Na3AuS2 (R-3c): theory against experiment

Lattice constant a: calculated: r²SCAN 7.593 Å; PBEsol 7.616 Å | measured: 7.623 Å (single crystal, X-ray diffraction)
Lattice constant c: calculated: PBEsol 16.5 Å; r²SCAN 16.68 Å | measured: 16.672 Å (single crystal, X-ray diffraction)
Volume: calculated: r2SCAN+rVV10 22.7 Å³/atom; r²SCAN 23.14 Å³/atom; r2SCAN+D4 22.84 Å³/atom; HSEsol 22.88 Å³/atom; PBE 24.02 Å³/atom; WC 23.38 Å³/atom; PBEsol 23.06 Å³/atom; HSE06 23.53 Å³/atom; PET-OMat-S (machine-learned potential) 24.04 Å³/atom | measured: 23.31 Å³/atom (diffraction)